Simulation summary

Calculations on Cd3SSe2 in No. 44 with DFT (PBEsol) yield a volume per atom of 27.0 Å^3/atom. As measured, BaZrO3 (Pm-3m) has a volume of 14.73 Å³/atom (diffraction). Calculations on cubic perovskite barium zirconium oxide with PET-OMAD-S (machine-learned potential) yield a volume per atom of 14.6 Å^3/atom. In the lab, Cu2NiSn (Fm-3m) shows a volume of 13.26 Å³/atom (diffraction). Calculations on Cu2NiSn in No. 63 with DFT (PBE) yield a volume per atom of 14.0 Å^3/atom. With DFT (PBE), we obtain for Al5In3N4P4 in No. 8 a volume per atom of 16.9 Å^3/atom. With SevenNet-l3i5 (machine-learned potential), we obtain for BaPbTi2O6 in R3m a volume per atom of 13.2 Å^3/atom. With rev-vdW-DF2, we obtain for MoReS4 in Pm a volume per atom of 17.6 Å^3/atom. In the lab, PbGeO3 (R-3) shows a volume of 17.08 Å³/atom (293 K, diffraction). With DFT (LDA), we obtain for PbGeO3 (lead metagermanate) in No. 8 a volume per atom of 14.3 Å^3/atom. Calculations on Bi2Mg2Sr in No. 164 with PET-OMAD-S (machine-learned potential) yield a volume per atom of 31.3 Å^3/atom. With MACE-MPA-0 (machine-learned potential), we obtain for AlAuSn2 in No. 164 a volume per atom of 23.9 Å^3/atom. In the lab, Sb2Te3 (R-3m) shows a volume of 31.97 Å³/atom (302 K, diffraction). With MACE-MPA-0+D3(BJ) (machine-learned potential), we obtain for Sb2Te3 (diantimony tritelluride) in No. 166 a volume per atom of 31.5 Å^3/atom. In experiments on Sb2Se3 (Pnma), the volume is 27.09 Å³/atom (diffraction). Calculations on Sb2Se3 in Pnma with DFT (LDA) yield a volume per atom of 26.1 Å^3/atom. Calculations on Ge6SiSn5 in No. 157 with DFT (PBEsol) yield a volume per atom of 27.1 Å^3/atom. With PET-MAD-S 1.6 (machine-learned potential), we obtain for Cd3HgSTe3 in R3m a volume per atom of 32.7 Å^3/atom. Experiment gives TiGe2 (Fddd) a volume of 15.97 Å³/atom (diffraction). Calculations on C54 TiGe2 in Fddd with SevenNet-0 (machine-learned potential) yield a volume per atom of 16.2 Å^3/atom. Calculations on Cd2SSe in P4/mmm with DFT (r2SCAN) yield a volume per atom of 21.6 Å^3/atom. In the lab, KCl (Fm-3m) shows a volume of 31.15 Å³/atom (diffraction). Calculations on rock-salt KCl in Fm-3m with PET-MAD-S 1.6 (machine-learned potential) yield a volume per atom of 31.1 Å^3/atom.